DFT results

We ran derived from a Pourbaix diagram (r2SCAN, with tabulated energies of ions and oxides) on Ni9Se2S4 [P321] and found that its largest thermodynamic driving force for aqueous decomposition at pH 14 over the −0.2 to 0.2 V potential window, normalized per Ni atom is 0.26 eV.
When hexagonal Mn3Zr2Ge [P6_3/mmc, no. 194] is calculated with DFT-r2SCAN, the maximum on-site magnetic moment is 3.39 μ_B, the μ0M is 0.00 T, the absolute spin polarisation at the Fermi level is 0.00 % and the lowest energy among non-FM spin configurations, referenced to FM is -52 meV per magnetic atom.